Formula & Symmetry & Method & V/N [Å³/atom] & measured \\
\hline
Bi$_2$MnTe$_4$ (manganese bismuth telluride) & R$\bar{3}$m, #166 & PBE0 & 33.2 & volume = 31.69 Å³/atom (diffraction) \\
CsCl-type YRh & - & MACE-MPA-0 (a learned potential that was trained on PBE), at its own relaxed structure and not DFT's & 20.4 & volume = 19.77 Å³/atom (diffraction) \\
cubic KTO & - & PBE0 & 12.7 & volume = 12.69 Å³/atom (298 K, diffraction) \\
Ba$_2$YGaTe$_5$ & Cmc2$_1$, #36 & HSE06+D3 & 33.4 & volume = 34.73 Å³/atom (153 K, diffraction) \\
NaCl-type rubidium iodide & - & revPBE+D3 & 50.3 & volume = 49.21 Å³/atom (diffraction) \\
langasite-type CTGS & - & vdW-DF-cx & 12.3 & volume = 12.35 Å³/atom (diffraction) \\
foordite tin niobate & - & BLYP & 14.0 & volume = 12.87 Å³/atom (diffraction) \\
Heusler Mn2VGa & Fm-3m & LAK & 14.9 & volume = 14.15 Å³/atom (diffraction) \\
marcasite-type OsAs$_2$ & - & HSE06+D3 & 16.2 & volume = 16.82 Å³/atom (diffraction) \\
AgNbO$_3$ (silver niobate) & Pbcm, #57 & DFT-r2SCAN & 12.2 & volume = 12.15 Å³/atom (292 K, diffraction) \\
defect chalcopyrite HgIn$_2$Te$_4$ & I$\bar{4}$, #82 & AM05 & 35.5 & volume = 33.81 Å³/atom (diffraction) \\
olivine magnesium orthosilicate & - & r2SCAN+D4 & 10.3 & volume = 10.37 Å³/atom (diffraction) \\